formula	symmetry	system	method	remark	result	lab value
Tl₂VCS	P6̄m2	opposite spins on successive (101̄0) layers	LDA	-	density of electronic states g(E) within roughly 0.4 eV on either side of the Fermi level 0.593 states/eV per atom; ΔE with respect to the FM-initialized state 1.94 meV per V atom	-
Si₂CGe	Cm	+3% strain applied along the [100] axis	r2SCAN	-	density of electronic states g(E) within roughly 0.4 eV on either side of the Fermi level 0.186 states/eV per atom; strain energy Es 8.100 meV/atom; uniaxial stress (+ tensile, − compressive) 5.941 GPa	-
Mo₃AlC₂ MAX phase	-	-	r2SCAN+rVV10	-	density of electronic states g(E) within roughly 0.4 eV on either side of the Fermi level 0.709 states/eV per atom	-
ZrSi	Cmcm	-	LDA	-	density of electronic states g(E) within roughly 0.4 eV on either side of the Fermi level 0.459 states/eV per atom	-
ZrTiSn2S8	P2/m	+1.6% biaxial strain in the (001) plane	LDA	-	density of electronic states g(E) within roughly 0.4 eV on either side of the Fermi level 0.216 states/eV per atom	-
Ti₃V₂Si₃	P6₃/mcm	under biaxial strain of +3% in the (101̄0) plane, other dimensions fixed	PW91	-	density of electronic states g(E) within roughly 0.4 eV on either side of the Fermi level 0.729 states/eV per atom	-
La₂Ru₃Fe₃Si₄	P2/m	-	vdW-DF-cx	-	density of electronic states g(E) within roughly 0.4 eV on either side of the Fermi level 0.847 states/eV per atom; spin polarization P close to the Fermi level -42.02 %; maximum atom-resolved spin moment 1.404 Bohr magnetons	-
V₂Se₅	Pmmn	-	PBEsol	-	density of electronic states g(E) within roughly 0.4 eV on either side of the Fermi level 0.708 states/eV per atom; spin polarization P close to the Fermi level 6.90 %; maximum atom-resolved spin moment 0.640 Bohr magnetons; energy difference ΔE with respect to the I4/mmm phase -123.5 meV/atom	-
Gd₂Mo₂O₇	Fd3̄m	uniaxial ε_[001] = +1%, ε⊥ = 0	PBEsol	-	density of electronic states g(E) within roughly 0.4 eV on either side of the Fermi level 0.512 states/eV per atom; spin polarization P close to the Fermi level 13.29 %; maximum atom-resolved spin moment 6.797 Bohr magnetons; strain energy Es 0.996 meV/atom; uniaxial stress (+ tensile, − compressive) 3.049 GPa	unstrained Gd2Mo2O7 (pyrochlore, Fd-3m): ordered moment 5.7 μB (for Gd, saturation value, neutron diffraction)
Sr₂Cu₃InO₇	Pmmm	P = 4 GPa	PBE	-	density of electronic states g(E) within roughly 0.4 eV on either side of the Fermi level 0.255 states/eV per atom	-
TiSn₃Se₈	C2/m	under biaxial strain of +2% in the (100) plane, other dimensions fixed	LDA	-	density of electronic states g(E) within roughly 0.4 eV on either side of the Fermi level 0.271 states/eV per atom	-
NbW3Se8	Imm2	-4.5% uniaxial strain along [001], other dimensions held	GFN1-xTB (tight binding)	-	density of electronic states g(E) within roughly 0.4 eV on either side of the Fermi level 0.325 states/eV per atom; strain energy Es 19.80 meV/atom; uniaxial stress (+ tensile, − compressive) -7.672 GPa	-
Zr₆CN₅	P3̄m1	-	PBEsol	-	density of electronic states g(E) within roughly 0.4 eV on either side of the Fermi level 0.309 states/eV per atom	-
LiAg2Sn	Pm-3m	-	LAK	doubtful	density of electronic states g(E) within roughly 0.4 eV on either side of the Fermi level 0.195 states/eV per atom	-
NbPCl	P6̄m2	-	PBE+D3(BJ)	-	density of electronic states g(E) within roughly 0.4 eV on either side of the Fermi level 0.645 states/eV per atom	-
TiV₄Si₃	I4/mcm	-	LDA	doubtful: the average over energy may be far from the value at the Fermi level itself, and can even change the other way	density of electronic states g(E) within roughly 0.4 eV on either side of the Fermi level 0.792 states/eV per atom	-
Sr3Fe2O5Br2	I4/mmm	-	PBE	-	density of electronic states g(E) within roughly 0.4 eV on either side of the Fermi level 0.284 states/eV per atom; spin polarization P close to the Fermi level -26.36 %; maximum atom-resolved spin moment 3.599 Bohr magnetons	ordered moment 4.08 μB (for Fe, 4 K, neutron powder diffraction)
WGeSi	Cm	uniaxial ε_[010] = -4.5%, ε⊥ = 0	PBEsol	-	density of electronic states g(E) within roughly 0.4 eV on either side of the Fermi level 0.210 states/eV per atom; strain energy Es 38.62 meV/atom; uniaxial stress (+ tensile, − compressive) -19.99 GPa	-
Co3Ni5B4	Amm2	-2% biaxial strain in the (001) plane	PBEsol	-	density of electronic states g(E) within roughly 0.4 eV on either side of the Fermi level 0.893 states/eV per atom; spin polarization P close to the Fermi level -17.22 %; maximum atom-resolved spin moment 0.644 Bohr magnetons	-
CaLaAuSi3	Amm2	-2.25% biaxial strain in the (001) plane, other dimensions held	PBE	doubtful	density of electronic states g(E) within roughly 0.4 eV on either side of the Fermi level 0.415 states/eV per atom	-
Mn5Si3-type pentaniobium trisilicide	-	-	LAK	-	density of electronic states g(E) within roughly 0.4 eV on either side of the Fermi level 0.600 states/eV per atom	-
TaWMo2Se8	P-6m2	-	LDA	-	density of electronic states g(E) within roughly 0.4 eV on either side of the Fermi level 0.202 states/eV per atom	-
FeGa4	Im-3m	-	PBE	doubtful	density of electronic states g(E) within roughly 0.4 eV on either side of the Fermi level 0.781 states/eV per atom; highest Γ-point phonon frequency of the simulation cell 318.3 cm-1	-
NbZrTa₂O₈	P4̄m2	-	PBE	doubtful	density of electronic states g(E) within roughly 0.4 eV on either side of the Fermi level 0.684 states/eV per atom	-
W₂ZrN₃	P3m1	at the lattice parameters of W₂MoN₃	PW91	-	density of electronic states g(E) within roughly 0.4 eV on either side of the Fermi level 0.470 states/eV per atom	-
Cu₂NiO₃	P4₂/mmc	+2.4% strain applied along the [110] axis	LDA	-	density of electronic states g(E) within roughly 0.4 eV on either side of the Fermi level 0.602 states/eV per atom; strain energy Es 0.503 meV/atom; uniaxial stress (+ tensile, − compressive) 0.695 GPa	-
cobalt digermanide	Cmce	P = 2 GPa	LDA	-	density of electronic states g(E) within roughly 0.4 eV on either side of the Fermi level 0.392 states/eV per atom	-
GeBiSbTe₄	C2/m	(001)-plane biaxial strain: +2%	r2SCAN	doubtful: the average over energy may be far from the value at the Fermi level itself, and can even change the other way	density of electronic states g(E) within roughly 0.4 eV on either side of the Fermi level 0.401 states/eV per atom	-
VWO₅	Pmn2₁	(001)-plane biaxial strain: +2.4%	LDA	-	density of electronic states g(E) within roughly 0.4 eV on either side of the Fermi level 0.208 states/eV per atom; spin polarization P close to the Fermi level 55.89 %; maximum atom-resolved spin moment 0.767 Bohr magnetons	-
LuMn₄Al₈	I4/mmm	P = 4 GPa	optB86b-vdW	-	density of electronic states g(E) within roughly 0.4 eV on either side of the Fermi level 0.631 states/eV per atom	-
Fe2GaO4	Imma	-1% biaxial strain in the (100) plane	WC	doubtful	density of electronic states g(E) within roughly 0.4 eV on either side of the Fermi level 0.529 states/eV per atom; spin polarization P close to the Fermi level 8.87 %	-
Mg₂Cu	Fddd	-2% strain applied along the [010] axis	r2SCAN	-	density of electronic states g(E) within roughly 0.4 eV on either side of the Fermi level 0.299 states/eV per atom; strain energy Es 2.305 meV/atom; uniaxial stress (+ tensile, − compressive) -1.918 GPa	-